First-principles data

| compound | space group | system | functional | result | measured |
|---|---|---|---|---|---|
| Al3O6Y | C2/c | chlorine interstitial | the study of a defect (r2SCAN, against HSE06's band edges, with one trapped carrier's self-interaction removed) | defect formation energy at mid-gap under the most favorable growth conditions 4.54 eV; Cl_i formation energy (EF at midgap, elemental Cl reference) 3.34 eV | - |
| NaPaPd6 | P4/mmm | (2 0 1) facet | r2SCAN | workfunction 3.91 eV | - |
| P2Se2Zn5 | P-4m2 | - | r2SCAN+rVV10 | heat of formation -0.47 eV per atom | - |
| CsBiF6 | R-3 | - | r2SCAN | heat of formation -2.40 eV per atom | - |
| AgAu3InPd5 | C2/m | (1 1 0) facet | r2SCAN | surface energy γ 1.24 J/m² | - |
| Cu2Ge3I12Zn2 | C2/m | gallium incorporated on the germanium sublattice | r2SCAN+rVV10, against HSE06's band edges | donor ionisation energy (EC − ED) 1.84 eV; acceptor level above the VBM 1.07 eV; distance of the deepest charge transition level from the closer band edge 1.07 eV | - |
| AuCo2PtTa3 | Cmmm | (1 0 0) facet | r2SCAN | surface energy γ 2.10 J/m² | - |
| germanium ditelluride | I-42d | - | HSE06 | computed min. direct gap 1.59 eV; computed SOC-corrected band gap 0.58 eV | GeTe2 (phase not stated): optical gap 0.81 eV (film, annealed at 160 °C, partly crystallised, Tauc plot) |
| C11Cd8V16 | R-3m | - | r2SCAN | crystallographic density Dx 7.12 g/cc; E_coh per atom 5.21 eV per atom; DOS at the Fermi level 0.49 per eV per atom | - |
| Y2ZnTe4 | Pnma | - | HSE06 | mean atomic volume 33.9 Å3/atom | - |
| sodium chromate(VI) | R-3 | (11-20) facet, no spin | r2SCAN+U | surface energy γ 0.32 J/m² | - |
| manganese aluminum | C2/m | (0 0 1) facet | r2SCAN | surface energy γ 1.69 J/m² | - |
| Nb3OSnTi5 | C2221 | (3 3 1) facet | PBEsol | surface energy γ 2.02 J/m² | - |
| silver metaantimonate | C2/m | elements: metals | r2SCAN | lowest antisite pair formation energy 4.42 eV | - |
| Mg2O12Sr4TeW | P-1 | (1 2 0) facet | r2SCAN+rVV10 | VBM depth below vacuum 6.23 eV | - |
| dibismuth tetroxide | Pna21 | - | r2SCAN+rVV10 | mean atomic volume 14.5 Å3/atom | BiO2 (P21/m): volume 23.80 Å³/atom (298 K, diffraction) |